InTe (space group C2/m) by PET-MAD-S 1.6+D3(BJ) (machine-learned potential) (remark: doubtful: it relaxed to a cell whose proportions differ from the given one's by over 8%) => incompressibility 24 GPa [expt.: InTe (I4/mcm): bulk modulus = 28.7 GPa (high-pressure diffraction)]
YIn2N3 (yttrium indium nitride) (space group P-3m1, trigonal) by PET-MAD-S 1.6 (machine-learned potential) => incompressibility 167 GPa
ordered CuFeAs0.5Sb0.5 (space group P4mm, tetragonal) by PET-OMat-S (machine-learned potential) => incompressibility 93 GPa
GeSi7 (space group Pm), on the lattice of PbSi7 by r2SCAN => incompressibility 65 GPa
alpha-titanium by PBE => incompressibility 112 GPa [expt.: bulk modulus = 108.4 GPa (α (hcp), 293 K)]
SI2 (sulfur diiodide) (space group P4_2/mnm, tetragonal), cell parameters taken from SeI2 by MACE-MPA-0+D3(BJ) (machine-learned potential) => incompressibility 9 GPa
ordered Al0.5Ga0.5CuO2 (space group P-3m1, trigonal) by PBEsol => incompressibility 174 GPa
Co4PtGe (space group P-6m2) by MACE-MPA-0 (machine-learned potential) => incompressibility 209 GPa
ordered W0.5Mo0.5Co3 (space group P-6m2, hexagonal) by PET-OMat-S (machine-learned potential) => incompressibility 242 GPa
B1 lead(II) selenide by r2SCAN => incompressibility 54 GPa [expt.: bulk modulus = 47.7 GPa (cubic, from elastic constants)]
W-Al compound WAl5 (space group P6_322, hexagonal) by PBE => incompressibility 127 GPa
Ga2AlSbAs2 (space group P3m1, trigonal) by PBEsol => incompressibility 63 GPa
CsCl-type CsI (space group Pm-3m) by PBE => incompressibility 10 GPa [expt.: bulk modulus = 12.4 GPa (298 K, adiabatic)]
beta-HgS (space group F-43m) by MACE-MPA-0 (machine-learned potential) => incompressibility 48 GPa [expt.: HgS (cinnabar, P3121): bulk modulus = 19.4 GPa (powder, compressibility data)]
ordered Sc0.6Ga0.2Al0.2N (space group I4mm, tetragonal) by MACE-MPA-0+D3(BJ) (machine-learned potential) => incompressibility 211 GPa
ZnSe (zinc(II) selenide) (space group Fm-3m, cubic) by PBEsol => incompressibility 83 GPa [expt.: ZnSe (F-43m): bulk modulus = 64.9 GPa (polycrystal, ultrasonic pulse-echo overlap)]
VMoC2 (vanadium molybdenum carbide) (space group P4/mmm, tetragonal), cell parameters taken from VNbC2 by PET-MAD-S 1.6 (machine-learned potential) => incompressibility 229 GPa
TiTaPt2Si4 (titanium tantalum platinum silicide) (space group P2/m, monoclinic) by PET-OMat-S (machine-learned potential) => incompressibility 159 GPa
Y2Sc2GaN5 (yttrium scandium gallium nitride) (space group R3m, rhombohedral) by PET-OMAD-S (machine-learned potential) => incompressibility 185 GPa
ordered Cd0.5Zn0.5S0.5Se0.5 (space group P3m1, trigonal) by Stillinger-Weber (force field) => incompressibility 65 GPa
Nb-Ru-Co compound NbRu2Co (space group P4/mmm, tetragonal) by PBEsol => incompressibility 285 GPa
TiSnO (space group P3m1) by MACE-MPA-0 (machine-learned potential) (remark: doubtful: it relaxed to a cell whose proportions differ from the given one's by over 8%) => incompressibility 54 GPa
Sb2SSeTe (space group R3m) by PBE+D3(BJ) => incompressibility 41 GPa
Ga2BAs2Sb (space group Cm, monoclinic) by PET-OMat-S (machine-learned potential) => incompressibility 68 GPa
awaruite (Ni3Fe) by r2SCAN => incompressibility 211 GPa
Y-Fe-Ga-Bi compound YFe3GaBi (space group P-6m2, hexagonal) by SevenNet-l3i5 (machine-learned potential) (remark: not the ground state) => incompressibility 81 GPa
InLiO (indium lithium oxide) (space group P4/mmm, tetragonal) by LDA => incompressibility 86 GPa
Mn-Fe-Co-Ni compound MnFe2Co2Ni7 (space group Amm2, orthorhombic) by SevenNet-0 (machine-learned potential) => incompressibility 150 GPa
La2GeI2 (space group R-3m, rhombohedral) by MACE-MPA-0+D3(BJ) (machine-learned potential) => incompressibility 26 GPa
PtPdSi2 (platinum palladium silicide) (space group P2_1/m, monoclinic) by SevenNet-l3i5 (machine-learned potential) => incompressibility 147 GPa
PbSi4C5 (space group I-4, tetragonal) by SevenNet-l3i5 (machine-learned potential) => incompressibility 180 GPa
HfNbO4 (hafnium niobium oxide) (space group Pc, monoclinic) by SevenNet-l3i5 (machine-learned potential) => incompressibility 182 GPa